Task: estimate the MS-PBEl result for BeGePAs in Cc, monoclinic.
Answer: volume 18.8 Å³/atom

Task: estimate the DFT-PBEsol result for LaLuO3 in Pnma (-2% uniaxial strain along [100]).
Answer: volume 14.3 Å³/atom

Q: What does BLYP give for YSeO in Cmce, orthorhombic?
A: The volume is 19.2 Å³/atom.

Task: estimate the DFT-PBEsol result for K2AgRhH6 in P-3m1.
Answer: volume 14.8 Å³/atom

Measurements on GeBr2 (P21/c) find a volume of 30.49 Å³/atom (diffraction).
Task: estimate the rVV10 result for GeBr2 in P-3m1.
Answer: volume 29.8 Å³/atom

Task: estimate the PET-MAD-S 1.6 (machine-learned potential) result for Sc4As3Se in Cmmm, orthorhombic.
Answer: volume 20.5 Å³/atom

Q: What does DFT-PBEsol give for Co4Al3Sn in P4/mmm?
A: The volume is 12.1 Å³/atom.

Task: estimate the PET-OMAD-S (machine-learned potential) result for Zn3BeSeTe3 in Cm, monoclinic.
Answer: volume 25.1 Å³/atom

Task: estimate the HSEsol+SOC result for HgCd2MgS2Se2 in Pm, monoclinic.
Answer: volume 25.7 Å³/atom

In the lab, OsB2 (Pmmn) shows a volume of 9.14 Å³/atom (diffraction).
Q: What does PET-OMat-S (machine-learned potential) give for orthorhombic osmium diboride?
A: The volume is 9.3 Å³/atom.

Q: What does DFT-PBEsol give for Na2LiFe3O6 in C2/m (remark: doubtful)?
A: The volume is 9.1 Å³/atom.

Q: What does PBEsol+D3(BJ) give for gold monocyanide in R3m, rhombohedral (remark: doubtful: it relaxed to a cell whose proportions differ from the given one's by over 8%)?
A: The volume is 17.0 Å³/atom.

Q: What does vdW-DF-C09 give for ZnLi2SiS2Te2 in C2, monoclinic?
A: The volume is 23.0 Å³/atom.

Q: What does PET-OMat-S (machine-learned potential) give for Cd3MgSe4 in C2/m, monoclinic?
A: The volume is 23.1 Å³/atom.

Q: What does DFT-r2SCAN give for In3NAs2 in I-4m2, tetragonal?
A: The volume is 23.5 Å³/atom.

Task: estimate the PET-MAD-S 1.6 (machine-learned potential) result for AlRbSbH in R3m, rhombohedral.
Answer: volume 27.5 Å³/atom

Q: What does DFT-HSE06 give for Zr4Fe2Pd2Bi3Sb in C2?
A: The volume is 20.6 Å³/atom.

Q: What does vdW-DF2 give for TiMo3C2Ge2 in P3m1, trigonal?
A: The volume is 14.4 Å³/atom.

Task: estimate the r²SCAN+D3(BJ)-ATM result for ZnCd3O4 in P-43m, cubic.
Answer: volume 14.9 Å³/atom

Q: What does DFT-PBEsol give for Zr2Hf3Sc in P-62m, hexagonal?
A: The volume is 22.0 Å³/atom.

Q: What does DFT-PBEsol give for PtCuRu2O8 in Immm, orthorhombic (-1.5% biaxial strain in the (100) plane)?
A: The volume is 10.2 Å³/atom.

Q: What does DFT-PBEsol give for InSc3N4 in Pm-3m, cubic?
A: The volume is 11.5 Å³/atom.

Task: estimate the DFT-r2SCAN result for NiCoLaP2 in I-4m2, tetragonal.
Answer: volume 16.1 Å³/atom

Task: estimate the DFT-HSE06 result for Cr5Te in Cmmm, orthorhombic (at 8 GPa).
Answer: volume 12.1 Å³/atom